Calculated properties

crystal & symmetry & system & method & remark & result & observed \\
\hline
Co2Cu3Ni3 & Pm & - & HSE06 & doubtful: the cell isn't fully relaxed & theoretical band gap 0.00 eV & - \\
orthorhombic V$_{2}$MgO$_{5}$ & Cmcm & under an applied pressure of 12 GPa & PBEsol & - & volume per atom 11.4 Å3/atom & - \\
Al5P2AsSb2 & Imm2 & at 6 GPa & PBEsol & - & harmonic average of the effective mass of holes over crystal directions 0.260 mₑ & - \\
tetragonal SnAg$_{2}$MgSe$_{4}$ & I$\bar{4}$2m & (110) biaxial strain, ε = -0.75% & AM05 & doubtful: the gap is so narrow that the bands may be crossed or inverted & theoretical minimum direct energy gap 0.112 eV & - \\
monoclinic Ga$_{6}$BN$_{2}$As$_{5}$ & Cm & - & r2SCAN & - & volume per atom 17.8 Å3/atom & - \\
VSCl & C2/m & -2.4% uniaxial strain along [010] & r2SCAN+D3(BJ) & doubtful: the average over energy may be far from the value at the Fermi level itself, and can even change the other way & mean density of states in a window of roughly ±0.2 eV centred on E$_{F}$ 0.642 states/eV per atom & - \\
orthorhombic Au$_{2}$RbAs & Cmcm & - & r2SCAN & - & theoretical band gap 1.02 eV & - \\
rhombohedral CuPt$_{3}$Si$_{6}$ & R$\bar{3}$m & - & PBEsol & - & ΔE$_{f}$ -0.43 eV/atom & - \\
hexagonal AlNb$_{2}$N & P6$_{3}$/mmc & (10$\bar{1}$0) plane strained biaxially by +2.4%, remaining dimensions unchanged & HSE06 & - & theoretical band gap 0.00 eV & - \\
triclinic P$_{4}$SeO$_{7}$ & P$\bar{1}$ & under an applied pressure of 8 GPa & r2SCAN+D3(BJ) & - & volume per atom 12.2 Å3/atom & - \\
rhombohedral Co$_{3}$IrZr$_{2}$ & R$\bar{3}$m & - & AM05 & - & mean density of states in a window of roughly ±0.2 eV centred on E$_{F}$ 1.205 states/eV per atom & - \\
Ti3NbC2N2 & R3m & -4.5% uniaxial strain along [11-20] & GFN1-xTB (tight binding) & - & volume per atom 8.8 Å3/atom & - \\
MnPd3Ni12 & P4/mmm & - & PET-OMat-S (machine-learned potential) & - & C$_{44}$ 110.6 GPa; Poisson's ratio (Hill) 0.308; isotropic aggregate V$_{P}$ 5.545 km/s; polycrystalline transverse sound velocity 2.922 km/s; θ$_{D}$ from the mean sound velocity 427.0 K & - \\
hexagonal AgSr$_{2}$LiP$_{2}$ & P$\bar{6}$m2 & with the lattice vectors of LiBa$_{2}$AgP$_{2}$ & r2SCAN & - & C$_{33}$ 57.88 GPa; C$_{44}$ 20.34 GPa; Poisson's ratio (Hill) 0.169; isotropic aggregate V$_{P}$ 4.178 km/s; polycrystalline transverse sound velocity 2.637 km/s; θ$_{D}$ from the mean sound velocity 291.2 K & - \\
tetragonal In$_{3}$Ir$_{4}$Fe & P4/mmm & (001) biaxial strain, ε = +2.4% & r2SCAN & - & theoretical band gap 0.00 eV & - \\
trigonal TaZrSe$_{2}$Te$_{2}$ & P$\bar{3}$m1 & under an applied pressure of 1 GPa & r2SCAN+D3(BJ) & - & mean density of states in a window of roughly ±0.2 eV centred on E$_{F}$ 0.456 states/eV per atom & - \\
Pb2Cd3SnSe6 & P3m1 & - & PET-OMAD-S (machine-learned potential) & - & C$_{44}$ 30.73 GPa; Poisson's ratio (Hill) 0.319; isotropic aggregate V$_{P}$ 3.435 km/s; polycrystalline transverse sound velocity 1.770 km/s; θ$_{D}$ from the mean sound velocity 202.1 K & - \\
monoclinic LiGeBiSe$_{3}$ & Cm & - & PBEsol & - & volume per atom 23.0 Å3/atom & - \\
SrCaSn2O6 & P4/mmm & on the lattice of BaCaSn2O6 & HSE06 & - & theoretical minimum direct energy gap 3.103 eV & - \\
monoclinic NiCoRu$_{6}$Mo$_{4}$ & Cm & under uniaxial strain of -0.75% in the [001] direction & PBEsol & - & mean density of states in a window of roughly ±0.4 eV centred on E$_{F}$ 1.025 states/eV per atom; ΔE vs. the undeformed cell 0.803 meV per atom; tension-positive uniaxial stress -2.434 GPa & - \\
rhombohedral GaB$_{4}$N$_{3}$P$_{2}$ & R3m & - & PET-OMat-S (machine-learned potential) & - & ΔE$_{f}$ -0.34 eV/atom & - \\
triclinic C$_{8}$H$_{10}$N$_{14}$O$_{4}$ & P$\bar{1}$ & (001) biaxial strain, ε = +2% & HSE06+D3 & - & unit-cell parameter a 5.479 Å; unit-cell parameter b 6.994 Å; length of lattice vector c 10.31 Å; theoretical density 1.655 g cm⁻³; mean nearest-neighbour (NN) spacing 1.176 Å; minimum first-shell distance around H 1.015 Å & - \\
rhombohedral Ag$_{2}$KPCl$_{6}$ & R3 & (0001) plane strained biaxially by +3%, remaining dimensions unchanged & vdW-DF2 & - & electron effective mass m* 0.81 mₑ & - \\
MnNi5Al4 & P4/mmm & - & mBEEF & - & mean density of states in a window of roughly ±0.2 eV centred on E$_{F}$ 0.437 states/eV per atom; spin polarization near the Fermi level -15.37 %; highest spin moment of any atom 3.799 μB & - \\
InGeS3 & C2/m & - & SOGGA & doubtful & harmonic average of the effective mass of holes over crystal directions 0.787 mₑ & - \\
monoclinic CrNb$_{5}$N$_{6}$ & C2/m & - & HSE06 & not the ground state & net spin moment 0.25 μB/atom & - \\
dimorphite (tetraarsenic trisulfide) & - & (001) biaxial strain, ε = +1% & mBEEF & - & electron effective mass m* 1.28 mₑ & - \\
tetragonal NiSrGe$_{3}$ & I4mm & - & PBEsol & - & mean density of states in a window of roughly ±0.2 eV centred on E$_{F}$ 0.344 states/eV per atom & - \\
monoclinic Ni$_{2}$Pt$_{2}$CoMn & P2/m & - & PBEsol & - & theoretical band gap 0.00 eV & - \\
UAu2 & Cmmm & - & r2SCAN & - & volume per atom 20.7 Å3/atom & UAu2 (P-3m1): volume = 20.30 Å³/atom (diffraction) \\
tetragonal Ru$_{2}$TaMg & P4/mmm & - & SevenNet-0 (machine-learned potential) & - & C$_{44}$ 31.70 GPa; Poisson's ratio (Hill) 0.367; isotropic aggregate V$_{P}$ 3.835 km/s; polycrystalline transverse sound velocity 1.758 km/s; θ$_{D}$ from the mean sound velocity 234.4 K & - \\
HfTiSSe2Te & Pm & +2.25% shear strain between [001] and [010] & HSE06+D3(BJ) & doubtful: the cells may differ in a second way, such as a distortion that only some of them made, so their differences needn't come from the stated change & theoretical minimum direct energy gap 0.756 eV & - \\